Calculated properties

When Ti2N2S [Cmc21, orthorhombic] (at 2 GPa) is calculated with DFT-PBEsol, the longest N–neighbour distance in the first coordination sphere is 1.893 Å and the ΔV/V0 is -5.109 %. When Cu2CdTiTe4 [I-42m, tetragonal] (uniaxially strained by +1% along [110], zero transverse strain) is calculated with DFT-PBEsol (remark: doubtful: the gap is so narrow that the bands may be inverted), the electron band mass is 0.71 m_0. We ran DFT-PBE on Sn2CdZnO4 [P4/mmm, tetragonal] and found that its density of electronic states g(E) within roughly 0.2 eV on either side of the Fermi level is 0.189 states/eV per atom. When InAlP2 [P-4m2, tetragonal] (+1% uniaxial strain parallel to [001]) is calculated with DFT-PBEsol, the volume per atom is 22.8 Å³ per atom. When HfZr3O8 [Pmm2] (+1.6% biaxial strain in the (100) plane) is calculated with HSE06@PBE, the calculated VBM–CBM gap is 6.14 eV. We ran DFT (LDA) on CrPtTe4 [P2/m, monoclinic] (at 2 GPa) and found that its net spin moment is 0.45 μB/atom. When a sheet of ZrS2 (+1.5% biaxial strain in its plane) is calculated with DFT-PBEsol, the ionization energy is 6.47 eV. When NbWMo2S8 [Pmm2, orthorhombic] (-3% uniaxial strain parallel to [010]) is calculated with rev-vdW-DF2, the lattice constant a is 3.216 Å, the lattice parameter b is 11.81 Å, the lattice constant c is 5.572 Å, the calculated density is 5.690 g/cm³, the average nearest-neighbor distance ⟨dNN⟩ is 2.416 Å and the shortest Nb–X distance (X in the first shell) is 2.441 Å. When CoPd [P-6m2] is calculated with DFT-PBE, the formation energy per atom is 0.09 eV/atom. When cubic PbTiO3 [Pm-3m] is calculated with DFT-r2SCAN (remark: doubtful), the electron band mass is 0.72 m_0. We ran DFT-PBE on SnC5Si2 [Cm] (remark: doubtful: the gap is so narrow that the bands may be crossed or inverted) and found that its calculated minimum vertical band gap is 0.683 eV. When HfGeSi4N8 [R3m, rhombohedral] is calculated with DFT-r2SCAN, the calculated minimum vertical band gap is 2.125 eV. In the lab, In2O3 (cubic bixbyite, Ia-3) shows a highest zone-centre phonon of 628 cm⁻¹ (powder, 300 K, Raman scattering). We ran DFT-PBEsol on In2O3 [R3m] (remark: without LO-TO splitting) and found that its highest phonon wavenumber at q = 0 (without LO–TO splitting) is 593 cm-1. When LaYSc2O6 [I-42m, tetragonal] (+1.5% biaxial strain parallel to (110), zero out-of-plane strain) is calculated with MACE-MPA-0 (machine-learned potential), the strain energy is 7.605 meV atom⁻¹ and the mean biaxial stress (tension positive) is 6.005 GPa. When Fe5Ni [R-3m, rhombohedral] ((11-20)-plane biaxial strain: -1.6%) is calculated with MEAM (force field), the strain energy is 3.522 meV atom⁻¹ and the mean biaxial stress (tension positive) is -2.752 GPa. We ran DFT-PBEsol on HfZrTi2O8 [P422, tetragonal] and found that its electron band mass is 3.01 m_0.